Computed values

At the HSE06 level, MgTi [P4/nmm, tetragonal] (remark: doubtful) shows an electronic density of states near the Fermi level (within about 0.2 eV) of 0.423 states/eV per atom and a mean magnitude of the group velocity on the Fermi surface of 3.492 10⁵ m/s. According to r2SCAN, PdIrHfSc [F4̄3m, cubic] has an electronic density of states near the Fermi level (within about 0.2 eV) of 0.597 states/eV per atom, a mean magnitude of the group velocity on the Fermi surface of 4.886 10⁵ m/s, a directionally averaged bare plasma frequency of 4.988 eV and a directionally averaged resistivity–mean free path product of 11.31 10⁻¹⁶ Ω m². At the r2SCAN level, ordered W₀.₃₇₅Mo₀.₆₂₅ [C2, monoclinic] (with the lattice vectors of Ta₃Mo₅) shows an electronic density of states near the Fermi level (within about 0.2 eV) of 0.506 states/eV per atom. At the r2SCAN level, ScAu2Cd [Fm-3m] shows an electronic density of states near the Fermi level (within about 0.2 eV) of 0.504 states/eV per atom and a mean magnitude of the group velocity on the Fermi surface of 7.271 10⁵ m/s. At the PBEsol level, bcc Mo (-1% axial strain in the [110] direction) shows an electronic density of states near the Fermi level (within about 0.2 eV) of 0.615 states/eV per atom, a mean magnitude of the group velocity on the Fermi surface of 8.055 10⁵ m/s, a directionally averaged bare plasma frequency of 8.882 eV, a directionally averaged resistivity–mean free path product of 5.823 10⁻¹⁶ Ω m², an E_strain of 1.650 meV atom⁻¹ and a longitudinal stress in uniaxial tension (+) or compression (−) of -3.264 GPa. In experiments on Mo (Im-3m), the product of resistivity and mean free path is 6.2 10⁻¹⁶ Ω m² (film, 295 K, by Fuchs' model, Fuchs-Sondheimer fit of resistivity against thickness). In experiments on unstrained Mo (Im-3m), the plasma energy is 7.2 eV (295 K, Drude fit). According to PBEsol, VB₂ [R3̄m, rhombohedral] has an electronic density of states near the Fermi level (within about 0.2 eV) of 0.495 states/eV per atom, a mean magnitude of the group velocity on the Fermi surface of 4.261 10⁵ m/s, a shear modulus (VRH average) of 170.9 GPa, a Young's modulus (Voigt–Reuss–Hill average) of 418.3 GPa, an elastic stiffness coefficient c11 of 393.6 GPa and an elastic stiffness coefficient c12 of 191.8 GPa. Experiment gives VB2 (P6/mmm) a Young's modulus of 510 GPa. At the r2SCAN-L level, cubic Laves phase Co₂Nb (+1% axial strain in the [111] direction) shows an electronic density of states near the Fermi level (within about 0.2 eV) of 1.606 states/eV per atom, an E_strain of 1.154 meV atom⁻¹ and a longitudinal stress in uniaxial tension (+) or compression (−) of 3.320 GPa. At the HSE06 level, NiCuYP₂ [I4̄m2, tetragonal] (with the lattice vectors of CaCuNiP₂) shows an electronic density of states near the Fermi level (within about 0.2 eV) of 0.207 states/eV per atom. At the PBEsol level, RuHfC [P6̄2m, hexagonal] shows an electronic density of states near the Fermi level (within about 0.2 eV) of 0.508 states/eV per atom, a shear modulus (VRH average) of 145.8 GPa, a Young's modulus (Voigt–Reuss–Hill average) of 372.1 GPa, an elastic stiffness coefficient c11 of 461.7 GPa, an elastic stiffness coefficient c12 of 176.0 GPa and an elastic stiffness coefficient c13 of 193.1 GPa. At the PBEsol level, In₂TaTi₃ [P4/mmm, tetragonal] shows an electronic density of states near the Fermi level (within about 0.2 eV) of 0.713 states/eV per atom, a shear modulus (VRH average) of 54.52 GPa, a Young's modulus (Voigt–Reuss–Hill average) of 141.9 GPa, an elastic stiffness coefficient c11 of 161.3 GPa, an elastic stiffness coefficient c12 of 113.2 GPa and an elastic stiffness coefficient c13 of 94.82 GPa. At the AM05 level, CuAg₅ [Pmmm, orthorhombic] shows an electronic density of states near the Fermi level (within about 0.2 eV) of 0.270 states/eV per atom. At the HSE06 level, Ta2AgCu [P4mm] shows an electronic density of states near the Fermi level (within about 0.2 eV) of 0.695 states/eV per atom and a mean magnitude of the group velocity on the Fermi surface of 4.716 10⁵ m/s. At the PBEsol level, Cu₅Cr [P4/mmm, tetragonal] (remark: not the ground state; doubtful) shows an electronic density of states near the Fermi level (within about 0.2 eV) of 0.507 states/eV per atom, a shear modulus (VRH average) of 66.19 GPa, a Young's modulus (Voigt–Reuss–Hill average) of 177.6 GPa, an elastic stiffness coefficient c11 of 325.8 GPa, an elastic stiffness coefficient c12 of 88.62 GPa and an elastic stiffness coefficient c13 of 148.9 GPa. At the PBEsol level, NbTa₂TiC₂ [Pm, monoclinic] shows an electronic density of states near the Fermi level (within about 0.2 eV) of 0.641 states/eV per atom, a directionally averaged bare plasma frequency of 3.567 eV and a directionally averaged resistivity–mean free path product of 12.81 10⁻¹⁶ Ω m². According to TM, IrTi₂Si₃ [P4/mmm, tetragonal] (with the lattice vectors of Ru₂IrSi₃) has an electronic density of states near the Fermi level (within about 0.2 eV) of 0.880 states/eV per atom. At the LDA level, ordered Ga₀.₂₅In₀.₇₅As [P2/m, monoclinic] shows an electronic density of states near the Fermi level (within about 0.2 eV) of 0.401 states/eV per atom. At the rev-vdW-DF2 level, SnIrTe₄ [C2/m, monoclinic] (+1.5% axial strain in the [001] direction) shows an electronic density of states near the Fermi level (within about 0.2 eV) of 0.468 states/eV per atom. According to HISS, PdNiGe [P4/nmm] has an electronic density of states near the Fermi level (within about 0.2 eV) of 0.114 states/eV per atom. According to HSE06, SnGe2C [R3m] (+2% biaxial strain in the (0001) plane) has an electronic density of states near the Fermi level (within about 0.2 eV) of 0.025 states/eV per atom. According to HSE06, MgSrBa [Imma, orthorhombic] has an electronic density of states near the Fermi level (within about 0.2 eV) of 1.072 states/eV per atom. According to PBEsol, W [Pm-3n] (+1.5% biaxial strain in the (001) plane, other dimensions held) has an electronic density of states near the Fermi level (within about 0.2 eV) of 0.317 states/eV per atom, an E_strain of 17.08 meV atom⁻¹ and an average of the two in-plane principal stresses (tension taken as positive) of 11.01 GPa. According to WC, MoPt2-type Pt₂V ((010) biaxial strain, ε = -0.75%) has an electronic density of states near the Fermi level (within about 0.2 eV) of 0.680 states/eV per atom and a mean magnitude of the group velocity on the Fermi surface of 4.730 10⁵ m/s. According to TASK, phi-In₂Ag has an electronic density of states near the Fermi level (within about 0.2 eV) of 0.355 states/eV per atom. According to r2SCAN, Nb₆TiZr₂ [Fmmm, orthorhombic] has an electronic density of states near the Fermi level (within about 0.2 eV) of 1.500 states/eV per atom.